DFT results

When ScYB$_2$O$_6$ (R-3) (+3% (0001) biaxial strain) is calculated with r2SCAN meta-GGA, the atomic volume is 11.2 Å^3/atom.
When HfO$_2$ (P4$_2$/nmc) is calculated with DFT-LDA, the atomic volume is 10.5 Å^3/atom. Experimentally, HfO2 (P21/c) has a volume of 11.53 Å³/atom (diffraction).
When CoNi4Si10 (R-3m) (+2% uniaxial strain along [0001]) is calculated with DFT-LDA, the atomic volume is 12.6 Å^3/atom.
We ran DFT (PBE) on Ni2AsBr (P-6m2, no. 187) (at 5 GPa) and found that its atomic volume is 15.8 Å^3/atom.
We ran rigid-ion Morse (force field) on polar orthorhombic ZrO$_2$ (under uniaxial strain of +1.5% in the [010] direction) and found that its atomic volume is 11.5 Å^3/atom. As measured, unstrained ZrO2 (Pca21) has a volume of 11.28 Å³/atom (diffraction).
We ran DFT (PBEsol) on CrMoGe$_2$S$_2$ (P2/m) (-1.5% (001) biaxial strain) and found that its atomic volume is 16.9 Å^3/atom.
We ran DFT (PBEsol) on ordered NiSi$_{0.25}$Ge$_{0.75}$ (Cm) (under uniaxial strain of -2.4% in the [100] direction) and found that its atomic volume is 12.7 Å^3/atom.
When Si$_6$C$_5$Ge (P3m1) is calculated with rev-vdW-DF2, the atomic volume is 12.5 Å^3/atom.
We ran EAM (force field) on NiPdPtFe (Pmmm) (-3.6% (010) biaxial strain) and found that its atomic volume is 12.5 Å^3/atom.
When ordered Sc$_{0.5}$In$_{0.25}$Ga$_{0.25}$N (Pmm2) is calculated with DFT (PBE), the atomic volume is 11.5 Å^3/atom.
We ran DFT (PBEsol) on RhNb (Pmma) (under uniaxial strain of -2% in the [010] direction) and found that its atomic volume is 15.2 Å^3/atom. When unstrained RhNb (Pmma) is measured, the volume is 15.25 Å³/atom (diffraction).
When HfSiO$_4$ (P-4m2) (P = 20 GPa) is calculated with MACE-MPA-0 (machine-learned potential), the atomic volume is 9.2 Å^3/atom. In the lab, HfSiO4 (I41/amd) at ambient pressure shows a volume of 10.73 Å³/atom (diffraction).
When rock-salt PbTe (Fm-3m) is calculated with r2SCAN meta-GGA, the atomic volume is 34.9 Å^3/atom. In experiments on it, the volume is 33.73 Å³/atom (diffraction).
We ran DFT (PBE) on GeSiN$_2$O (Cm) (under uniaxial strain of -0.5% in the [100] direction) and found that its atomic volume is 13.0 Å^3/atom.
We ran DFT (PBE) on Al$_2$MgCGe (P3m1) and found that its atomic volume is 15.7 Å^3/atom.
When SnLiSr (P6$_3$/mmc) is calculated with DFT (PBEsol), the atomic volume is 27.3 Å^3/atom.
We ran PBE+D3(BJ) on InSbSeTe$_2$ (R3m) (under uniaxial strain of +0.75% in the [1-100] direction) and found that its atomic volume is 29.0 Å^3/atom.
We ran revTPSS on Hf2CN (P4/mmm) (-1.6% biaxial strain in the (001) plane) and found that its atomic volume is 11.6 Å^3/atom.
When ordered Mg$_{0.25}$Zn$_{0.75}$S$_{0.25}$Se$_{0.75}$ (Pm) (-2% (001) biaxial strain) is calculated with MACE-MPA-0 (machine-learned potential), the atomic volume is 23.3 Å^3/atom.
We ran PET-MAD-S 1.6 (machine-learned potential) on Ta$_2$Br (C2/m) and found that its atomic volume is 18.7 Å^3/atom.
We ran DFT (PBE) on ordered Si$_{0.5}$Ge$_{0.5}$ (P-6m2) (under uniaxial strain of +1.6% in the [11-20] direction) and found that its atomic volume is 22.2 Å^3/atom.
We ran DFT (PBEsol) on Mo$_2$NbZr$_3$N$_6$ (Cm) (-0.5% (010) biaxial strain) and found that its atomic volume is 11.1 Å^3/atom.
We ran Stillinger-Weber (force field) on Zn$_6$S$_5$Te (Cm) (under uniaxial strain of -1% in the [100] direction) and found that its atomic volume is 21.3 Å^3/atom.
We ran DFT-LDA on RuO$_2$ (P4$_2$/mnm) (P = 6 GPa) and found that its atomic volume is 9.9 Å^3/atom. When RuO2 (P42/mnm) at ambient pressure is measured, the volume is 10.46 Å³/atom (diffraction).